DFT results

HSE gives rhombohedral ordered Ge0.7Si0.3 in R3m, no. 160 (+3% uniaxial strain along [0001]) a calculated band gap of 0.74 eV.
TPSS predicts that hexagonal Ca7La in P-6m2, no. 187 (-3% biaxial strain in the (0001) plane, other dimensions held) has a calculated band gap of 0.00 eV.
Measurements on VN (Fm-3m) find a volume of 8.79 Å³/atom (diffraction). r²SCAN gives WC-type VN in P-6m2 a V/N of 8.5 Å^3/atom.
MACE-MPA-0 (machine-learned potential) predicts that a 2D sheet of GeO has an average in-plane Young's modulus Y_2D of 32.73 N/m.
r²SCAN gives cubic Pt3Al (+1.6% biaxial strain in the (001) plane) (remark: doubtful) a strain energy per atom of 7.624 meV atom⁻¹.
GGA-PBE gives tetragonal SnSe2 in I-42d, no. 122 a lowest optical phonon frequency at Γ (imaginary shown as negative) of 34.50 cm-1.
LDA gives rhombohedral ScZnInO4 in R3m, no. 160 (+1.5% shear strain between [0001] and [11-20]) a strain energy per atom of 0.463 meV atom⁻¹ and a shearing stress of 0.806 GPa.
r²SCAN predicts that tetragonal GaSn in I-4m2, no. 119 (remark: without LO-TO splitting) has a maximum zone-center phonon frequency (no LO-TO splitting) of 143 cm-1.
r²SCAN gives tetragonal Bi3TiAl2O9 in P4/mmm, no. 123 (at 8 GPa) a density of states within about 0.4 eV of the Fermi energy of 0.182 states/eV per atom.
GGA-PBEsol predicts that ScInN2 in P-3m1 has a V/N of 11.9 Å^3/atom.
RPBE predicts that RbCdF3 in Pm-3m has a conduction-band effective mass of 0.45 m_0.
PBE+D3(BJ) gives Mo4S3Se5 in P3m1 (P3m1 order with 25% unlike pairs) a total energy with respect to the P3m1 configuration with 15% unlike-atom pairs of 1.176 meV atom⁻¹.
r²SCAN gives cubic ordered BeTe0.25S1.75 in F-43m, no. 216 (remark: doubtful) a density of states within about 0.4 eV of the Fermi energy of 0.459 states/eV per atom.
Experiment gives Ga2O3 (alpha (corundum, rhombohedral), R-3c) an electron mass of 0.316 m_e (film, along c, infrared ellipsometry). MS2 predicts that corundum-type Ga2O3 has a conduction-band effective mass of 0.22 m_0.
Measurements on SiC (F-43m) find a hole mass of 0.45 m_e (3C). MS2 gives beta-SiC a m_h* (harmonic average over directions) of 0.500 m_0.
Experimentally, Zr3O (R-3c) has a = 5.63, c = 15.592 Å (diffraction). GGA-PBE predicts that rhombohedral Zr3O in R-3c, no. 167 has an a-axis lattice constant of 5.659 angstrom, a c-axis length of 15.63 angstrom, a calculated density of 6.660 g/cm3 and an avg. NN distance r_NN of 2.274 angstrom.
GGA-PBEsol gives monoclinic KInP2S7 in C2, no. 5 (-2.25% biaxial strain in the (001) plane) a conduction-band effective mass of 1.16 m_0.
HSE06@PBE predicts that monoclinic ordered Ge0.5Sn0.5O2 in P21/c, no. 14 (+1.6% biaxial strain in the (001) plane, other dimensions held) has a calculated band gap of 2.14 eV.
PBE+D3(BJ) predicts that InGaPAs in Pmm2 (-0.5% biaxial strain in the (100) plane) has a calculated E_g^dir of 0.417 eV.
RPBE gives orthorhombic ordered MnS0.5Se0.5 in C222, no. 21 (+1.12% shear strain between [001] and [100]) a maximum local spin moment of 4.210 μB.
WC gives tetragonal MnFe in P4/mmm, no. 123 (+2.4% uniaxial strain along [001]) (remark: doubtful) a density of states within about 0.2 eV of the Fermi energy of 1.463 states/eV per atom and a ⟨v_F⟩ of 3.285 10⁵ m/s.
r²SCAN predicts that cubic Hf4CoIr3Sb4 in P-43m, no. 215 (-1.5% uniaxial strain along [111]) has an a-axis lattice constant of 6.220 angstrom, a calculated density of 12.68 g/cm3, an avg. NN distance r_NN of 2.647 angstrom, a minimum first-shell distance around Ir of 2.680 angstrom, a distance from Ir to its farthest first-shell neighbor of 2.724 angstrom and an avg. transverse strain ε_T of 0.438 %.
As measured, CrAs (zincblende, F-43m) has a saturation moment per atom of 1.5 μB (film, 300 K, epitaxial on GaAs(001), field in plane, SQUID magnetometry). GGA-PBEsol predicts that NiAs-type CrAs in P63/mmc, no. 194 has a magnetic moment per atom of 1.12 Bohr magnetons per atom.
PBE+D3(BJ) predicts that NbWS4 in Cm (+1.2% biaxial strain in the (100) plane) has an a-axis lattice constant of 11.88 angstrom, a lattice constant b of 3.269 angstrom, a c-axis length of 5.676 angstrom, a calculated density of 6.182 g/cm3, an avg. NN distance r_NN of 2.424 angstrom and a minimum first-shell distance around S of 2.412 angstrom.